When ScTaO4 (scandium orthotantalate) in #65 (under biaxial strain of -1% in the (100) plane) is calculated with GW (G₀W₀@PBE), the calculated band gap is 4.1 eV. Measurements on unstrained Ba2PbO4 (tetragonal, I4/mmm) find a band gap of 1.7 eV (powder). We ran RPBE on Ba2PbO4 (barium orthoplumbate) in #55 (in the Sr2PbO4 lattice) and found that its calculated band gap is 1.1 eV. When ZrMoS4 in #65 is calculated with LAK, the calculated band gap is 0.0 eV. When SnSi2O6 in #21 is calculated with PBE0@PBE, the calculated band gap is 5.9 eV. We ran r²SCAN on YSi2TaO8 in #119 (+1% strain applied along the [100] axis) and found that its calculated band gap is 3.7 eV. We ran GLLB-SC on Zr3Pb2BaO9 in #38 and found that its calculated band gap is 5.8 eV. We ran HSEsol on Cu2FI in #26 and found that its calculated band gap is 2.4 eV. We ran GGA-PBE on CsCl-type GdCd in Pm-3m and found that its calculated band gap is 0.0 eV. We ran PBE+D4 on sinoite (disilicon dinitride oxide) and found that its calculated band gap is 5.9 eV. Experiment gives unstrained W0.5Mo0.5S2 (alloy, P63/mmc) a band gap of 1.4 eV (photoluminescence at ambient conditions). When ordered W0.5Mo0.5S2 in #187 (-1% strain applied along the [11-20] axis) is calculated with GW (G₀W₀@PBE), the calculated band gap is 1.3 eV. When a 2D sheet of ordered WS1.5Se0.5 (+0.5% in-plane uniaxial strain perpendicular to the shortest lattice vector) is calculated with HSE, the calculated band gap is 2.4 eV. Experimentally, unstrained ZnGa2Se4 (defect chalcopyrite, I-4) has a band gap of 2.2 eV (298 K, approximate). When ZnGa2Se4 (zinc selenogallate) in #82 (in the CdGa2Se4 lattice) is calculated with GGA-PBEsol, the calculated band gap is 1.2 eV.